Computed values

formula	space group	case	method	remark	result	observed
AlBNP	P-6m2	-2% uniaxial strain along [11-20]	PBE+D3(BJ)	-	V/N 13.8 Å³/atom	-
GeSe	-	sheet	LDA	-	CBM depth below vacuum 3.62 eV	-
Li₂NiF₅	#15	-	PBE+U	-	largest atomic spin magnetic moment 1.040 μB	-
Mg₂CdCaSe₄	#8	biaxially strained by +2% in the (001) plane	GLLB-SC	-	hole conductivity effective mass (directional harmonic mean) 0.901 m_e	-
CuSnO2	-	sheet, +0.75% biaxial strain in its plane	PBE	-	calculated bandgap energy 0.00 eV	-
rhombohedral Bi	R-3m	-1.5% uniaxial strain along [1-100]	MACE-MPA-0 (machine-learned potential)	-	strain energy per atom 0.457 meV/atom; σ (uniaxial, tension positive) -0.262 GPa	-
CuAu-ordered Ga₀.₅Al₀.₅As	-	biaxially strained by -2% in the (001) plane	LDA	-	calculated bandgap energy 1.00 eV	-
BN	Fmm2	-	optB88-vdW	-	V/N 8.9 Å³/atom	BN (F-43m): volume 5.91 Å³/atom (diffraction)
Be₂AsI	#156	-	PBE+D3(BJ)	-	length of lattice vector a 3.796 Å; unit-cell parameter c 6.747 Å; density 4.335 g/cm3; average distance from each atom to its closest neighbor 2.251 Å	-
Ag3In3Sn2	Pmm2	-	PET-OMAD-S (machine-learned potential)	without LO-TO splitting	top zone-centre optical mode 150 cm⁻¹	-
HfTaVC2	R3m	-	PET-OMat-S (machine-learned potential)	without LO-TO splitting	top zone-centre optical mode 669 cm⁻¹	-
NaYF₄ (sodium yttrium fluoride)	#166	-	LDA	without LO-TO splitting	top zone-centre optical mode 469 cm⁻¹	-
PtNiGa₂	#123	-	AM05	-	average DOS within approximately ±0.2 eV of the Fermi level 0.456 states/eV per atom; average Fermi velocity 6.418 10⁵ m/s	-
ordered Cd₀.₇₅Hg₀.₂₅Te	#6	under uniaxial strain of +3% in the [010] direction	PBE	-	length of lattice vector a 7.610 Å; cell length b 4.814 Å; unit-cell parameter c 7.960 Å; density 5.969 g/cm3; average distance from each atom to its closest neighbor 2.857 Å; shortest Cd–neighbor distance in the first coordination shell 2.851 Å	-
ordered Bi₂Te₁.₅Se₁.₅	-	sheet	PBE	-	hole conductivity effective mass (directional harmonic mean) 1.379 m_e	-
NiAu2Sn	F-43m	-	MACE-MPA-0 (machine-learned potential)	-	formation enthalpy 0.01 eV per atom	-
Gd3Au2HgGa8	Immm	-	PBE+U	-	largest atomic spin magnetic moment 6.950 μB	-
Cs₂RbCoF₅	#127	-	r2SCAN	-	largest atomic spin magnetic moment 2.710 μB	-
In₂NP	#156	-	WC	-	average DOS within approximately ±0.2 eV of the Fermi level 0.126 states/eV per atom	-
CaAu₂Cd	#225	-	optB88-vdW	-	elastic constant C44 26.65 GPa; Hill-averaged Poisson ratio 0.379; longitudinal wave velocity of the polycrystalline aggregate 2.950 km/s; S-wave velocity of the polycrystalline material 1.304 km/s; Debye temperature from elastic constants 157.7 K	-
Sr₂Mn₂O₅	#55	AFM stacking of FM (100) layers	PBE0	-	net magnetization 0.00 Bohr magnetons per atom	-
PbAl₂TiO₆	#121	-	PBEsol	-	formation enthalpy -2.48 eV per atom	-
PbO	-	sheet, on the lattice of SnO	PBE	-	VBM depth below vacuum 4.85 eV	-
zinc blende Si₀.₅Ge₀.₅	-	-	WC	-	V/N 21.2 Å³/atom	-